First-principles data

rhombohedral LaScO3 (R-3c), at 6 GPa by HSEsol => computed E_gap 5.80 eV; vs experiment: LaScO3 (Pnma) at ambient pressure: band gap 6.0 eV (onset of optical conductivity)
monoclinic Ta3NbO10 (Pm) by HSE06@PBE => computed E_gap 3.64 eV
tetragonal Re3MoO12 (P4/mmm) by RPBE => computed E_gap 0.00 eV
rhombohedral SiSn (R3m), -0.5% biaxial strain in the (0001) plane by PBEsol => computed E_gap 0.00 eV
trigonal LiFeS2 (P-3m1) by r²SCAN (remark: doubtful: the gap is so narrow that the bands may be crossed or inverted) => computed E_gap 0.11 eV
Hg4BeSeTe4 (R3m) by PBEsol => computed E_gap 0.00 eV
RuCS (Pmn21) by PBEsol => computed E_gap 0.00 eV
orthorhombic ZnGeN2 (Pna21), +3% biaxial strain in the (001) plane by HSE06@PBE => computed E_gap 2.82 eV; vs experiment: unstrained ZnGeN2 (Pna21): band gap 3.2 eV (powder, diffuse reflectance at room temperature)
Sr4PdO6 (R-3c), on the lattice of Ca4PdO6 by HSE06@PBE => computed E_gap 3.37 eV
Hf3SSe3Te2, two-dimensional crystal by PBEsol => computed E_gap 0.00 eV
rhombohedral ScAlN2 (R-3m) by AM05 => computed E_gap 0.41 eV
rhombohedral SnZn4O5 (R3m) by PBE => computed E_gap 0.00 eV